DFT results

Q: What does DFT-HSE06 give for a (101̄1) slab of Mg₃P₂ (trimagnesium diphosphide) (P3̄m1, #164) (12.5 Å thick film)?
A: The conduction band minimum below the vacuum level is 3.9 eV.

Q: What does rev-vdW-DF2 give for a 2D slab of GeSb₂S₂Te₂ (R3m, #160) (1 monolayer) (remark: doubtful)?
A: The conduction band minimum below the vacuum level is 5.0 eV.

Task: estimate the DFT-PBE result for a (010) slab of PbCl2-type calcium difluoride (3.6 Å thick film).
Answer: conduction band minimum below the vacuum level 1.7 eV

Task: estimate the DFT-r2SCAN result for a (112̄0) slab of ScZnInO₄ (R3m, #160) (6.8 Å thick film).
Answer: conduction band minimum below the vacuum level 3.3 eV

Task: estimate the DFT-PBEsol result for a (010) slab of GaAl₂P₃ (Imm2, #44) (17.4 Å thick film).
Answer: conduction band minimum below the vacuum level 4.5 eV

Q: What does DFT-PBEsol give for the (100) surface of Ag2SnTe3 (Imm2) (4.6 Å film)?
A: The conduction band minimum below the vacuum level is 4.2 eV.

Q: What does DFT-PBE give for a 2D slab of ZrSnSSe₃ (Cm, #8) (2-layer slab) (remark: doubtful)?
A: The conduction band minimum below the vacuum level is 5.3 eV.

Task: estimate the DFT-PBEsol result for a thin film exposing the (101̄0) face of GaSb (gallium(III) antimonide) (~11 Å thick).
Answer: conduction band minimum below the vacuum level 4.1 eV

Task: estimate the DFT (LDA) result for a (110) slab of zinc blende indium(III) phosphide (F4̄3m, #216) (4.2 Å thick film).
Answer: conduction band minimum below the vacuum level 3.7 eV
Measurements on it find an electron affinity of 4.4 eV ((110) face, derived from the photoelectric threshold).

Task: estimate the DFT-PBEsol result for a (100) slab of tetragonal strontium magnesium tungstate (5.6 Å thick film).
Answer: conduction band minimum below the vacuum level 2.2 eV

Task: estimate the DFT (LDA) result for a 2D slab of MoSeTe (P6₃mc, #186) (2-layer slab) (remark: doubtful).
Answer: conduction band minimum below the vacuum level 3.6 eV

Task: estimate the DFT-r2SCAN result for a 2D slab of ordered In₀.₅Ga₀.₅Se (P3m1, #156) (3-layer slab) (remark: doubtful).
Answer: conduction band minimum below the vacuum level 4.3 eV

Task: estimate the optB86b-vdW result for a sheet of beta-GaSe (P63/mmc) (2 layers).
Answer: conduction band minimum below the vacuum level 4.2 eV
As measured, GaSe (phase not stated) has an electron affinity of 3.35 eV.

Q: What does DFT-PBE give for the (11-20) surface of InGa2Sb2As (P3m1) (8.6 Å film)?
A: The conduction band minimum below the vacuum level is 3.7 eV.

Task: estimate the DFT-PBE result for a (100) slab of Al₂NP (P4̄m2, #115) (8.9 Å thick film).
Answer: conduction band minimum below the vacuum level 4.1 eV

Task: estimate the DFT-PBE result for a sheet of WSSe (P3m1) (1 layer) (remark: doubtful).
Answer: conduction band minimum below the vacuum level 4.0 eV